r2SCAN+rVV10 run on lanthanum aluminum selenide La6AlSe5 (space group C2/m) finished: volume = 29.0 Å³ per atom
r2SCAN run on orthorhombic disilver sulfate (space group Fddd) finished: volume = 13.7 Å³ per atom; vs measured: volume 13.40 Å³/atom (diffraction)
r2SCAN+rVV10 run on sodium plutonium bromide Na2PuBr6 (space group Pnnm) finished: volume = 31.9 Å³ per atom
r2SCAN run on europium magnesium arsenide EuMg2As2 (space group P-3m1) finished: volume = 24.2 Å³ per atom
r2SCAN run on Hf-Zn compound HfZn4 (space group Imma) finished: volume = 15.6 Å³ per atom
r2SCAN run on Y-Zr-In compound Y4ZrIn5 (space group P4/mmm) finished: volume = 25.3 Å³ per atom
r2SCAN+rVV10 run on rubidium thallium antimonide Rb2TlSb2 (space group C2/m) finished: volume = 38.2 Å³ per atom
r2SCAN+rVV10 run on NH4NO3 (space group P-421m) finished: volume = 8.1 Å³ per atom; vs measured: NH4NO3 (P42): volume 8.65 Å³/atom (123 K, diffraction)
r2SCAN run on strontium copper plutonium sulfide SrCuPuS3 (space group Cmcm) finished: volume = 22.6 Å³ per atom
r2SCAN run on Ca-Y-Pt compound Ca2YPt2 (space group P4/mbm) finished: volume = 24.3 Å³ per atom
r2SCAN run on Ni-Ir compound Ni5Ir (space group Amm2) finished: volume = 11.3 Å³ per atom
r2SCAN run on Zr-Mn-Ru compound Zr3MnRu2 (space group P4/mmm) finished: volume = 17.5 Å³ per atom
r2SCAN run on scandium copper germanide Sc2CuGe (space group P21/m) finished: volume = 18.4 Å³ per atom
r2SCAN run on Ca-Ag-In-Al compound Ca3Ag2InAl6 (space group R-3m) finished: volume = 20.8 Å³ per atom
r2SCAN run on GaCsHP3O10 (space group P2/c) finished: volume = 14.5 Å³ per atom; vs measured: volume 14.36 Å³/atom (295 K, diffraction)
r2SCAN run on Ca-La-Ni-In compound CaLaNi4In2 (space group Pmm2) finished: volume = 18.7 Å³ per atom
r2SCAN run on Zr-Ru compound Zr3Ru (space group Immm) finished: volume = 20.1 Å³ per atom
r2SCAN run on Sn3Pd2RhScY2 (space group Amm2) finished: volume = 20.7 Å³ per atom
r2SCAN+rVV10 run on rubidium thallium lead bromide RbTl2PbBr5 (space group Immm) finished: volume = 39.8 Å³ per atom
r2SCAN+rVV10 run on Yb2(C3H2O6)3·6H2O (space group R32) finished: volume = 9.9 Å³ per atom
r2SCAN run on YScZn6 (space group P4/mmm) finished: volume = 16.7 Å³ per atom
r2SCAN+rVV10 run on Li2Na3Br3Cl2 (space group I4/mmm) finished: volume = 23.8 Å³ per atom
r2SCAN+rVV10 run on silver neptunium bromide AgNpBr4 (space group P2/m) finished: volume = 31.1 Å³ per atom
r2SCAN run on Sc6Zn5Sn (space group Cmmm) finished: volume = 19.1 Å³ per atom
r2SCAN run on Ti6FeP2 (space group P-62m) finished: volume = 14.7 Å³ per atom
r2SCAN+U run on thallium iron fluoride TlFeF4 (space group C2/c) finished: volume = 15.1 Å³ per atom
r2SCAN run on LiHf(CO3)(PO4) (space group Pmn21) finished: volume = 16.6 Å³ per atom
r2SCAN run on La3Mg2Rh3 (space group P63/mcm) finished: volume = 22.7 Å³ per atom
r2SCAN run on Co3Ni2Pt3 (space group Immm) finished: volume = 12.7 Å³ per atom
r2SCAN run on PbTiO3 (space group R-3c) finished: volume = 12.2 Å³ per atom; vs measured: PbTiO3 (P4mm): volume 12.66 Å³/atom (90 K, diffraction)
r2SCAN run on Ti3Ni2Au (space group P-3m1) finished: volume = 14.3 Å³ per atom
r2SCAN run on lanthanum iridium gallium germanide La3IrGa3Ge2 (space group P-62m) finished: volume = 22.4 Å³ per atom